Computed values

Crystal & Symmetry & System & Functional & Remark & Calculated min. direct gap [eV] & measured \\
\hline
h-boron nitride & - & +1.5% strain along [0001], no Poisson relaxation & HSE06@PBE & - & 4.906 & BN (hexagonal (layered), P63/mmc): smallest direct gap 6.42 eV (film, 300 K, photocurrent excitation spectroscopy) \\
AlInN$_2$ & P3m1, No. 156 & [0001] axis strained uniaxially by -1.5% & GW (G0W0 from PBE) & - & 1.525 & Al0.5In0.5N (alloy, wurtzite, P63mc): optical gap 2.56 eV (film, sputtered on sapphire, degenerate n-type 10^20-10^21 cm-3, Burstein-Moss shifted) \\
Ge$_2$Bi$_2$Te$_5$ & Cm, No. 8 & -1.6% biaxial strain parallel to (001) & PBEsol & doubtful: the k-points may have missed a band edge, or a crossing of bands & 0.334 & - \\
Li4Hg2SiGeO8 & Pm & - & r2SCAN & - & 2.355 & - \\
Sn2SrTi3O9 & Cmmm & at 4 GPa & r2SCAN & - & 1.704 & - \\
CuNaH$_2$S$_2$ & Pccm, No. 49 & +1% biaxial strain parallel to (010) & HSE03 & - & 2.838 & - \\
antimony(III) sulfide & - & nanosheet, uniaxial strain of -1.6% parallel to the shortest primitive vector & PBEsol & - & 0.994 & - \\
Si$_3$Ge$_5$ & P3m1, No. 156 & - & HSE06 & - & 1.029 & - \\
NbGaPb$_2$O$_6$ & Amm2, No. 38 & - & AM05 & - & 2.143 & - \\
MgSiN2 & P3m1 & - & GW (G0W0 from PBE) & - & 3.015 & MgSiN2 (Pna21): smallest direct gap 6.35 eV (film, optical transmittance) \\
wurtzite gallium(III) arsenide & P6$_3$mc, No. 186 & - & GW (G0W0 from PBE) & - & 0.574 & GaAs (F-43m): band gap 1.42 eV (300 K, bulk) \\
GaBiO4 & P3121 & - & PBE0@PBE & - & 3.122 & - \\
Al2TaPO8 & P2 & - & r2SCAN & - & 4.109 & - \\
Sn$_2$ZnHgO$_6$ & R3, No. 146 & +1.2% biaxial strain parallel to (0001) & optB88-vdW & - & 0.515 & - \\
BaSrHf2O6 & Fm-3m & - & PBE & - & 3.637 & - \\
Pb$_3$Hg$_3$Sb$_2$WO$_{14}$ & P321, No. 150 & - & HSE06@PBE & - & 3.127 & - \\